Calculated properties

Calculations on Cs2SnCl2I2 in I4/mmm, no. 139 (+0.8% equibiaxial strain in (100)) with DFT-LDA yield a volume of 39 A^3/atom.

Calculations on LaCuO2 in C2/m, no. 12 with GGA-PBEsol yield a Hill shear modulus of 27.08 GPa, a Young's modulus E in the Hill approximation of 75.09 GPa, a maximum zone-centre vibrational frequency of the computational cell of 648.3 cm⁻¹, a Voigt-Reuss-Hill Poisson ratio ν_VRH of 0.386, a speed of sound (longitudinal, polycrystalline) of 5.152 km/s and a transverse acoustic velocity v_T in polycrystalline form of 2.219 km/s.

With GGA-PBEsol, we obtain for AgAuIn2 in P-3m1, no. 164 (remark: without LO-TO splitting) a highest Γ-point phonon frequency of 168 cm⁻¹.

Calculations on delafossite AgAlO2 in R-3m with GGA-PBEsol yield a volume of 11 A^3/atom. In experiments on AgAlO2 (P63/mmc), the volume is 11.09 Å³/atom (diffraction).

With r²SCAN, we obtain for InAl3Sb4 in I-42m, no. 121 (under biaxial strain of +2% in the (100) plane, other dimensions fixed) a lowest q = 0 optical phonon frequency ν_opt (minus sign if imaginary) of 63.22 cm⁻¹.

Calculations on Rb3P in P63/mmc with HSE yield a computed E_g^dir of 0.607 eV.

Calculations on Ti2NbB2 in P4/mbm, no. 127 (using the Ti2VB2 cell parameters) with HSE yield a computed bandgap of 0.0 eV.

Calculations on ZnS in P63mc, no. 186 (under uniaxial strain of +1% in the [1-100] direction) with GGA-PBEsol yield a volume of 19 A^3/atom. Experimentally, unstrained ZnS (16-layer polytype, P63mc) has a volume of 19.78 Å³/atom (diffraction).

With DFT-LDA, we obtain for TiWRuC in P-6m2, no. 187 an E_form of -0.4 eV atom⁻¹.

Calculations on YPd2Al in P63/mmc, no. 194 with WC yield an average DOS within approximately ±0.2 eV of the Fermi level of 0.569 states/eV per atom.

With DFT-LDA, we obtain for chalcopyrite CuInS2 in I-42d (+3% biaxial strain in the (001) plane) a ΔE vs. the undeformed cell of 8.447 meV atom⁻¹ and a mean in-plane stress (negative in compression) of 2.200 GPa.

With HSE, we obtain for SrIrF6 in R-3, no. 148 a net spin moment of 0.1 μB per atom.

Calculations on CaYCdAg in F-43m, no. 216 with MACE-MPA-0 (machine-learned potential) yield a speed of sound (longitudinal, polycrystalline) of 3.730 km/s, a transverse acoustic velocity v_T in polycrystalline form of 2.063 km/s and a θ_D^el of 230.8 K.

Calculations on CuSn2 in Fm-3m, no. 225 with GGA-PBEsol (remark: doubtful) yield an average DOS within approximately ±0.2 eV of the Fermi level of 0.478 states/eV per atom and a Fermi velocity averaged over the Fermi surface of 10.98 10⁵ m/s.

With GGA-PBEsol, we obtain for Mg3Sn3Zn2O8 in P4mm a volume of 13 A^3/atom.

Calculations on NaCdP in F-43m, no. 216 with SCAN+rVV10 yield a computed bandgap of 0.5 eV.

Calculations on TiPdSi2 in Pmn21, no. 31 with PET-OMat-S (machine-learned potential) yield an E_form of -0.5 eV atom⁻¹.

With r2SCAN+rVV10+SOC, we obtain for MnTe2 in P63/mmc, no. 194 (remark: not the ground state) an average DOS within approximately ±0.2 eV of the Fermi level of 0.386 states/eV per atom, a maximum local spin moment of 3.738 μB and a largest magnitude of the atomic orbital moment μ_L of 0.048 μB. Experimentally, MnTe2 (Pa-3) has an ordered moment of 4.28 μB (for Mn, at 4 K).

Calculations on SrZn2F6 in C2/m, no. 12 (-2.4% equibiaxial strain in (001)) with HSE yield a computed E_g^dir of 7.338 eV.

Calculations on BeS in P42/mnm, no. 136 with r²SCAN yield a total energy per atom referenced to the wurtzite (B4) structure of 51.61 meV atom⁻¹.

Calculations on InGa2B2P5 in R3m, no. 160 with optB88-vdW yield a computed E_g^dir of 0.213 eV.

With GGA-PBEsol, we obtain for Pb4Se2STe in Cm, no. 8 a computed E_g^dir of 0.320 eV.

With PET-MAD-S 1.6 (machine-learned potential), we obtain for Ga5Sb3Se3 in Pmm2 (remark: without LO-TO splitting) a highest Γ-point phonon frequency of 274 cm⁻¹.

Calculations on YTi2N3 in P-3m1 (on the lattice of YZr2N3) with rev-vdW-DF2 yield an average DOS within approximately ±0.2 eV of the Fermi level of 0.421 states/eV per atom.

With GGA-PBEsol, we obtain for MgZn5Te6 in P3m1 a B_0 of 47 GPa.

Calculations on Al2BNP2 in Cm, no. 8 with GGA-PBEsol yield an E_form of -0.6 eV atom⁻¹.

With r²SCAN, we obtain for Y2N in R-3m, no. 166 an average DOS within approximately ±0.2 eV of the Fermi level of 0.894 states/eV per atom.

Calculations on Al4Ga4P3As4Sb in Pm with evGW0@r2SCAN yield a computed bandgap of 1.5 eV.

With HSE12s+SOC, we obtain for Ti3S2Se3Te in P3m1, no. 156 an average DOS within approximately ±0.2 eV of the Fermi level of 0.222 states/eV per atom.

With HSE, we obtain for BaCa4Cd in P4/mmm, no. 123 (-1.5% equibiaxial strain in (001)) an average DOS within approximately ±0.2 eV of the Fermi level of 0.993 states/eV per atom and a mean in-plane stress (negative in compression) of -0.208 GPa.

With PET-OMat-S (machine-learned potential), we obtain for α-AlAsO4 (-0.75% equibiaxial strain in (0001)) (remark: without LO-TO splitting) a highest Γ-point phonon frequency of 988 cm⁻¹.

With r²SCAN, we obtain for Ca3PdAg2 in P4/mmm, no. 123 an E_form of -0.4 eV atom⁻¹.